Calculated properties

B2 CsBr by vdW-DF2 → longitudinal speed of sound 2.55 km/s, transverse speed of sound 1.43 km/s, Debye temperature 135 K [expt.: longitudinal speed of sound 2.491 km/s (CsCl type, single crystal, 286 K, Hill average of single-crystal constants, ultrasonic pulse), transverse speed of sound 1.393 km/s (CsCl structure, polycrystal, derived from elastic constants and density, VRH average), Debye temperature 136.7 K (CsCl type, single crystal, 298 K, from elastic constants, Hill average of single-crystal constants, ultrasonic pulse)]
cohenite (Fe3C) by DFT-PBEsol → magnetic moment 1.22 μB/atom [expt.: saturation moment per atom 1.2 μB (cementite, 291 K, average per Fe atom at 18 C)]
KNb3O8 in Cmcm, on the r2SCAN structure by G0W0 from PBE → calculated least direct gap 4.70 eV
demicheleite-(Br) (BiSBr) by r2SCAN+D4 → volume 27.8 Å³/atom [expt.: volume 26.00 Å³/atom (diffraction)]
TmFeO3 in Pnma by r2SCANh → lattice constant a 5.542 Å, lattice constant b 7.536 Å, lattice constant c 5.188 Å [expt.: a = 5.576, b = 7.584, c = 5.251 Å (diffraction, on the paper's own axes)]
Ba3NiTa2O9 in P-3m1 by DFT (r2SCAN) (remark: in its own antiferromagnetic order) → magnetic moment 0.00 μB/atom
barium tin sulfide (BaSn2S5) in Pccn by B3LYP → calculated least direct gap 2.85 eV
cotunnite-type CaH2 by BEEF-vdW → formation energy -0.58 eV/atom [expt.: formation enthalpy -181.5 kJ/mol (orthorhombic)]
w-InN by hybrid DFT (HSE06) (remark: the highest polar mode's) → TO phonon at Γ 475 cm⁻¹ [expt.: zone-centre TO phonon 472 cm⁻¹ (wurtzite, E1, first-order Raman scattering)]
euclase (BeAlSiO5H) by AM05 → bulk modulus 146 GPa [expt.: bulk modulus 159 GPa (euclase, single crystal, isothermal, pressure derivative assumed 4, static compression)]
brannerite-type V2MgO6 by r2SCAN+D3 → volume 10.9 Å³/atom [expt.: volume 11.28 Å³/atom (diffraction)]
rock salt LaP in Fm-3m by optB86b-vdW → formation energy -1.62 eV/atom [expt.: formation enthalpy -72.2 kcal/mol (NaCl type)]
zinc blende HgSe in F-43m by HSEsol → lattice constant a 6.103 Å [expt.: a = 6.084 Å (zincblende, 298 K)]
LaPdBi in F-43m by vdW-DF-cx → isotropic shear modulus 35.6 GPa, isotropic Young's modulus 92.9 GPa, isotropic Poisson's ratio 0.306, elastic constant C11 140 GPa, elastic constant C12 49.4 GPa, elastic constant C13 49.4 GPa [expt.: Young's modulus 83 GPa (half-Heusler, polycrystal, spark plasma sintered, PEM)]
TlCr5Se8 in C2/m by r2SCANh → calculated band gap 1.01 eV
In2Na2GeSe6 in Cc by r2SCAN0 → lattice constant a 12.676 Å, lattice constant b 8.250 Å, lattice constant c 12.885 Å, cell angle β 108.44 degrees
gallium chloride (GaCl3) in C2/m by rev-vdW-DF2 → lattice constant a 11.938 Å, lattice constant b 6.859 Å, lattice constant c 6.974 Å, cell angle β 125.47 degrees
L12 CrPt3 in Pm-3m by DFT-PBE → magnetic moment 0.68 μB/atom [expt.: saturation moment per atom 0.545 μB (Cu3Au type, 0 K, ordered state)]
cesium thulium cadmium telluride (CsTmCdTe3) in Cmcm by r2SCAN+D3 → formation energy -1.28 eV/atom
wurtzite ZnS by HSE06+D3 → volume 19.2 Å³/atom [expt.: volume 19.81 Å³/atom (diffraction)]
SmK3As2S8 in C2/c by DFT-PBEsol → formation energy -0.92 eV/atom
rhombohedral Sb2Te3 in R-3m by DFT-PBE → formation energy -0.13 eV/atom [expt.: formation enthalpy -57 kJ/mol (trigonal)]
rock salt MnS by r2SCAN+D4 → calculated band gap 1.65 eV
Eu in Im-3m by BEEF-vdW → volume 45.0 Å³/atom
lithium iodide (LiI) in Fm-3m by PET-OMat, harmonic, on a structure that the potential relaxed and DFT didn't → TO phonon at Γ 121 cm⁻¹ [expt.: zone-centre TO phonon 144 cm⁻¹ (NaCl structure)]
bismuth manganese oxide (BiMn2O5) in Pbam by r2SCAN+rVV10, corrected for spin-orbit coupling → calculated band gap 1.55 eV [expt.: band gap 1.2 eV (approximate value)]
double perovskite WCa3O6 by revTPSS → calculated band gap 3.28 eV [expt.: band gap 3.6 eV (powder, diffuse reflectance)]
calcium fluoride (CaF2) in Fm-3m by rev-vdW-DF2 → formation energy -4.09 eV/atom [expt.: formation enthalpy -1220 kJ/mol (298 K)]
tetragonal BaC2 in I4/mmm by HSEsol → formation energy 0.08 eV/atom [expt.: formation enthalpy -0.256 eV/atom (298 K)]
YNaTe4O10 in P4_2/nbc by DFT (r2SCAN) → formation energy -1.71 eV/atom
Ba2InSbSe5 in Cmc21 by DFT-PBE → formation energy -1.20 eV/atom
PbCl2-type BaI2 by B3LYP → calculated band gap 5.04 eV